DFT results

spinel zinc aluminum sulfide / RPBE / calculated minimum direct band gap 2.603 eV
monoclinic Au2S3Sn in Cc / HSE06@PBE / calculated minimum direct band gap 2.050 eV
Sc4Ti3O12 in R-3 / HSE / calculated minimum direct band gap 4.204 eV
monoclinic InO3Sc in C2/m / WC / calculated minimum direct band gap 2.955 eV
α-quartz silicon dioxide in P3221 / LDA / calculated minimum direct band gap 5.742 eV [lab value: SiO2 (P42/mnm): optical gap = 8.75 eV (single crystal, 290 K, optical absorption threshold)]
ScGaAl2N4 in Cm / r²SCAN+rVV10 / calculated minimum direct band gap 3.779 eV
19H-carborundum, biaxial ε∥ = +2.4%, (0001) plane / HSE06@PBE / calculated minimum direct band gap 4.075 eV [lab value: unstrained SiC (3C, F-43m): smallest direct gap = 6.0 eV (298 K)]
trigonal ordered Mg0.5Zn0.5O in P3m1, +2% strain along the [0001] axis, no transverse cell relaxation / HSE06@PBE / calculated minimum direct band gap 3.309 eV [lab value: Mg0.5Zn0.5O (alloy, P63mc): band gap = 4.5 eV (film)]
monoclinic GeO7Sc2Si in Cm, lattice parameters set to In2GeSiO7 values / LDA / calculated minimum direct band gap 4.209 eV
monoclinic AlGaIn4S3Se3 in Cm, biaxial ε∥ = -1%, (001) plane / HSE06@PBE / calculated minimum direct band gap 2.176 eV
rhombohedral As2B5P3 in R3m, +3% strain along the [0001] axis, no transverse cell relaxation / MS2 / calculated minimum direct band gap 3.061 eV
clinocervantite (antimony(III,V) oxide), +1.6% strain along the [001] axis, no transverse cell relaxation / HSE06@PBE / calculated minimum direct band gap 3.316 eV [lab value: unstrained SbO2 (Pna21): band gap = 3.26 eV (powder, UV-vis absorption at room temperature)]
Ge3SiO8 in C2 / HSE06@PBE / calculated minimum direct band gap 5.766 eV
CdZn3O4 in Cm / HSE06@PBE / calculated minimum direct band gap 1.938 eV [lab value: CdZn3O4 (alloy, P63mc): band gap = 2.46 eV (film, near-band-edge luminescence)]
AgBiNCl in R3m / revPBE / calculated minimum direct band gap 1.385 eV
tetragonal AlLiP4Sn2 in I-4, at p = 3 GPa / HSE06@PBE / calculated minimum direct band gap 2.041 eV